DFT results

| Crystal | Space group | System | Method | Remark | Result | experiment |
|---|---|---|---|---|---|---|
| PdAuSn₈ intermetallic | C222 | - | TPSS | - | density of states within about 0.2 eV of the Fermi level 0.377 states/eV per atom | - |
| KBiHf₂O₆ (potassium bismuth hafnium oxide) | Amm2 | under biaxial strain of +2.4% in the (001) plane | HSE06 | - | theoretical smallest direct gap 4.992 eV | - |
| FeNi₃ intermetallic | P4/mmm | - | PET-OMat-S (machine-learned potential) | - | formation energy -0.04 eV per atom | - |
| SnSi₁₁ (tin silicide) | Cm | - | GGA-PBEsol | doubtful: the gap is so narrow that the bands may be crossed or inverted | theoretical smallest direct gap 0.219 eV | - |
| ordered NaTa₀.₅Nb₀.₅S₃ | R3 | - | GGA-PBE | - | formation energy -0.91 eV per atom | - |
| zinc germanium nitride | R3̄m | - | GGA-PBE | - | volume 9.9 Å³ per atom | ZnGeN2 (Pna21): volume 11.40 Å³/atom (diffraction) |
| NaBiO₂ (sodium bismuth oxide) | P6₃/mmc | in the AgBiO₂ lattice | GGA-PBE | - | mean distance to the nearest neighbour 2.162 Å; mean distance from the Na site to its 2 nearest neighbours 2.079 Å | - |
| CSiO₄ | Imm2 | - | GGA-PBEsol | - | formation energy -1.78 eV per atom | - |
| Nb₂S₅ (niobium sulfide) | I4/mmm | - | GFN1-xTB (tight binding) | - | volume 32.5 Å³ per atom | - |
| Ti₂MoNi intermetallic | Fm3̄m | - | GGA-PBEsol | - | density of states within about 0.2 eV of the Fermi level 0.535 states/eV per atom; mean Fermi velocity 3.469 10⁵ m/s | - |
| wurtzite cadmium(II) sulfide | P6₃mc | - | GGA-PBE | - | theoretical band gap 1.11 eV | band gap 2.42 eV |
| ordered Hf₀.₂₅Zr₀.₇₅O₂ | Amm2 | - | GGA-PBE | doubtful | hole mass (harmonic mean over directions) 1.587 m_e | - |
| Sn5Se2Te3 | R-3m | - | GGA-PBEsol | - | formation energy -0.35 eV per atom | - |
| CSi₅N₈ | I4̄ | under uniaxial strain of -1% in the [001] direction | GGA-PBEsol | doubtful | hole mass (harmonic mean over directions) 1.429 m_e | - |
| ordered RbTa₀.₅Nb₀.₅O₃ | Pm | - | BLYP | - | electron effective mass 0.56 electron masses | - |
| BaReO3 | Pm-3m | +0.5% biaxial strain in the (111) plane | GGA-PBE | - | volume 13.3 Å³ per atom | - |
| ordered Hf₀.₅Zr₀.₅SnS₄ | C2/m | under uniaxial strain of +1% in the [010] direction | HSE06@PBE | - | theoretical smallest direct gap 1.132 eV | - |
| MnCoPd2 | Pmmm | +2.4% biaxial strain in the (100) plane | r²SCAN | - | density of states within about 0.2 eV of the Fermi level 0.720 states/eV per atom; mean Fermi velocity 3.819 10⁵ m/s; spin polarisation near the Fermi level -62.21 %; largest spin moment on one atom 4.058 μB | - |
| Li₂Ag₃In₃ intermetallic | Cm | - | PET-OMAD-S (machine-learned potential) | - | shear modulus (Hill average) 25.11 GPa; Young's modulus (Hill average) 66.42 GPa; Poisson's ratio (Hill average) 0.322; longitudinal speed of sound in a polycrystal 3.495 km/s; transverse speed of sound in a polycrystal 1.789 km/s; elastic Debye temperature 227.5 K | - |
| FeB-type titanium monosilicide | Pnma | at 2 GPa | GGA-PBE | - | volume 14.7 Å³ per atom | - |
| LuEuAu2In | P42/mnm | - | PBE+U | - | largest spin moment on one atom 6.740 μB | - |
| Rh2O3(III)-type indium sesquioxide | - | +3% biaxial strain parallel to (001), zero out-of-plane strain | GGA-PBE | - | mean distance to the nearest neighbour 2.194 Å; shortest distance from O to its first shell of neighbours 2.180 Å; longest distance from O to its first shell of neighbours 2.402 Å | - |
| ordered InSb₀.₂₅As₀.₇₅ | P4̄3m | - | GGA-PBEsol | - | shear modulus (Hill average) 24.23 GPa; Young's modulus (Hill average) 63.07 GPa; elastic constant C11 74.44 GPa; elastic constant C12 42.33 GPa; elastic constant C44 31.92 GPa; Poisson's ratio (Hill average) 0.302 | - |
| Mn₃Al intermetallic | I4/mmm | - | GGA-PBE | - | magnetic moment 0.41 μB per atom | - |
| ordered AgTa₀.₅Nb₀.₅O₃ | R3 | +3% biaxial strain parallel to (0001), zero out-of-plane strain | GGA-PBEsol | - | mean distance to the nearest neighbour 2.030 Å; shortest distance from Ag to its first shell of neighbours 2.489 Å; longest distance from Ag to its first shell of neighbours 2.507 Å | - |
| Ga₂B₂N₃Sb | Amm2 | - | PET-OMAD-S (machine-learned potential) | - | formation energy -0.06 eV per atom | - |
| simple cubic bismuth | Pm3̄m | - | r²SCAN | - | density of states within about 0.2 eV of the Fermi level 0.515 states/eV per atom; mean Fermi velocity 17.77 10⁵ m/s | - |
| lanthanum diiodide | - | 2D slab | r²SCAN | - | lowest optical phonon at the zone centre (negative if imaginary) 63.98 cm⁻¹ | - |
| ordered Sn₀.₅Si₀.₅C | P6₃mc | - | GGA-PBE | - | bulk modulus 158 GPa | - |
| Ga₂B₃P₅ | Imm2 | under uniaxial strain of -1.2% in the [001] direction | r²SCAN | doubtful | hole mass (harmonic mean over directions) 0.271 m_e | - |
| TiNbNi₃Al₃ intermetallic | R3m | - | GGA-PBEsol | - | formation energy -0.45 eV per atom | - |
| Th2N2BrCl | P21/m | +3% biaxial strain in the (001) plane | MACE-MPA-0 (machine-learned potential) | - | energy relative to the unstrained cell 13.63 meV/atom; mean in-plane stress, positive in tension 3.174 GPa | - |